DFT results

CdZnTe2 (space group P3m1), Al dopant on a Cd site (AlCd) (site 1 of 2), on 1 of 8 sublattice sites / GGA-PBEsol / cell parameter a 4.440 Å / cell length c 14.52 Å / average distance from the dopant site to its 4 nearest neighbors 2.668 Å / ΔV/V (per-atom volumes) -0.141 %
Sr2HfTiO6 (space group Fm-3m) / GGA-PBEsol / V/N 12.7 Å3/atom
Sc2InCu3O6 (space group C2/m) / GGA-PBEsol / static k value 12.2
Bi2Sb2S3Te3 (space group Cm), Ge dopant on a Bi site (GeBi) (next to 6 S), on 1 of 6 sublattice sites / PBE+D3(BJ) / cell parameter a 7.086 Å / unit-cell edge length b 4.116 Å / cell length c 19.11 Å / average distance from the dopant site to its 6 nearest neighbors 2.830 Å / ΔV/V (per-atom volumes) -1.724 %
alpha-Fe, (001) slab, thickness t = 12.9 Å / GGA-PBE / net magnetic moment μ 2.36 μB/atom
InAl3O6 (space group R3) / GGA-PBEsol / V/N 9.5 Å3/atom
MoCr2Ge6 (space group C222), (001) slab, thickness t = 13.4 Å / GGA-PBEsol (remark: doubtful) / workfunction 4.53 eV
CdMnBr2Cl2, 2D sheet / HSE / calculated VBM–CBM gap 4.09 eV
CaIn2Si2 (space group P4mm) / WC (remark: doubtful) / electronic density of states near the Fermi level (within about 0.4 eV) 0.199 states/eV per atom
In2AlSb3 (space group P3m1), (11-20) surface, 6.8 Å film / GGA-PBEsol (remark: doubtful: the gap is so narrow that the bands may be crossed or inverted) / calculated VBM–CBM gap 0.10 eV
ferroelectric LiTaO3 / PET-OMat-S (machine-learned potential) / Voigt–Reuss–Hill shear modulus 85.34 GPa / Young's modulus (Voigt–Reuss–Hill average) 208.3 GPa / elastic tensor component C11 221.6 GPa / elastic tensor component C12 49.40 GPa / elastic tensor component C13 81.01 GPa / elastic tensor component C33 263.6 GPa [measured: shear modulus 92.02 GPa (trigonal, 298 K, Hill average of measured adiabatic single-crystal elastic constants), Young's modulus 200 GPa (approximate value), C11 237.8 GPa (trigonal, single crystal, 293 K, ultrasonic), C12 47 GPa (single crystal, 298 K, constant field), C13 80 GPa (single crystal, 298 K, constant field), C33 276.1 GPa (296 K, ultrasonic velocities)]
beta-NaS (space group P63/mmc), (11-20) slab, thickness t = 4.5 Å / HSE06@PBE / calculated VBM–CBM gap 2.84 eV
rock-salt AgBr / SevenNet-l3i5 (machine-learned potential) / V/N 25.1 Å3/atom [measured: volume 24.04 Å³/atom (diffraction)]
ThCr2Si2-type YIr2Si2, (100) slab, thickness t = 10.0 Å / GGA-PBE / electronic density of states near the Fermi level (within about 0.2 eV) 0.530 states/eV per atom
InGaSe2 (space group R3m), 2D sheet, 2-layer-thick film / PBE+D3(BJ) (remark: doubtful) / ionization potential (IP) 5.74 eV
1T-SnSe2 (space group P-3m1) / HSE06@PBE / calculated VBM–CBM gap 1.24 eV [measured: band gap 1.2 eV (300 K, optical absorption)]
IrCu2Al3 (space group Cmmm), (010) surface, 12.5 Å film / optB88-vdW (remark: doubtful: it includes the strain energy of another functional's geometry) / specific surface energy 1.31 J/m^2
ZrWN2O2 (space group Pc), (010) slab, thickness t = 5.1 Å / GGA-PBE / mean NN distance 1.919 Å / film thickness measured between the outermost atomic centers 4.521 Å / minimum atomic pair distance r_min 1.773 Å
HfPbGeSiO8 (space group P-1) / DFT-LDA / electron effective mass m* 0.35 mₑ
WTi3O8 (space group Cmmm), Ta dopant on a Ti site (TaTi) (site 1 of 2), on 1 of 6 sublattice sites / GGA-PBEsol / cell parameter a 6.579 Å / unit-cell edge length b 6.740 Å / cell length c 5.846 Å / average distance from the dopant site to its 6 nearest neighbors 2.000 Å / ΔV/V (per-atom volumes) 1.660 %
Li3Sb (space group Fm-3m), neutral Li vacancy (next to 8 Li), 32-atom cell / PW91 (remark: doubtful) / net magnetic moment of the simulation cell (spin only) 0.000 μ_B / highest spin moment of any atom 0.000 μ_B
Au / GGA-PBE (remark: doubtful) / electronic density of states near the Fermi level (within about 0.4 eV) 0.278 states/eV per atom
NiCu2Al (space group P2/m), Au dopant on a Cu site (AuCu) (next to 2 Al, 6 Cu and 4 Ni), ε_biaxial = +3.6%, strain plane (010) in the ordered-cell basis, Au doping level 12.5% / optB88-vdW / electronic density of states near the Fermi level (within about 0.4 eV) 0.444 states/eV per atom
B3N2P (space group Cm), (010) slab, thickness t = 5.3 Å / GGA-PBE / workfunction 5.55 eV